PBEsol predicts that Hf2SSe5V (space group P3m1, trigonal) (at the lattice parameters of Hf2SnSSe5) has a net magnetization of 0.12 μB/atom.
r2SCAN gives HgZr5 (space group P4/mmm, tetragonal) a lowest optical phonon frequency at Γ (imaginary shown as negative) of 55.48 cm-1.
r2SCAN predicts that Ge3PdPt5 (space group Amm2, orthorhombic) has a V/N of 15.4 Å^3/atom.
SOGGA predicts that BeZnSe2 (space group P-4m2) (+2% uniaxial strain along [001], other dimensions held) has an E_strain of 2.430 meV atom⁻¹ and a uniaxial stress (tension positive) of 2.148 GPa.
r²SCAN+SOC gives AlHfNi6 (space group P4/mmm, tetragonal) a V/N of 11.7 Å^3/atom.
LDA+SOC gives AlInP2 (space group P-4m2, tetragonal) a calculated electronic band gap of 1.24 eV. In experiments on Al0.5In0.5P (alloy, F-43m), the smallest direct gap is 2.61 eV (film, 6e+17 carriers per cm³, p-type cladding layer in laser structure, photoreflectance).
SOGGA11 gives AuCuV2 (space group P4mm, tetragonal) a resistivity–mean free path product in the basal plane of 7.030 10⁻¹⁶ Ω m² and a ρ × λ parallel to the c axis of 14.04 10⁻¹⁶ Ω m².
LDA predicts that CN2OZr4 (space group P2/m, monoclinic) has a density of states N(E) averaged over approximately E_F ± 0.2 eV of 0.298 states/eV per atom.
HSE12s+SOC gives AgCu5 (space group R32) a density of states N(E) averaged over approximately E_F ± 0.2 eV of 0.234 states/eV per atom.
r²SCAN+rVV10 predicts that Cu3La2Ni (space group Pmm2, orthorhombic) has a formation energy per atom of -0.19 eV per atom.
HISS gives AsGa2In3Sb4 (space group R3m, rhombohedral) a V/N of 30.6 Å^3/atom.
r2SCAN gives As2BaCa (space group P-6m2, hexagonal) (remark: doubtful: the gap is so narrow that the bands may be inverted) an electron effective mass of 0.23 m_e.
LDA predicts that BaWF6 (space group Fm-3m) (remark: doubtful: the average over energy may be far from the value at the Fermi level itself, and can even change the other way) has a density of states N(E) averaged over approximately E_F ± 0.2 eV of 1.901 states/eV per atom.
r2SCAN predicts that wurtz-stannite Cu2MgSe4Si (-1.2% strain applied along the [010] axis) has a V/N of 21.9 Å^3/atom. In experiments on unstrained Cu2MgSe4Si (Pmn21), the volume is 21.98 Å³/atom (293 K, diffraction).
r2SCAN gives MnSi2 (space group Fm-3m) (remark: without LO-TO splitting) a highest-frequency Γ mode without LO–TO splitting of 350 cm-1.
BEEF-vdW predicts that La2IrTe (space group R-3m) has a bulk modulus K of 60 GPa.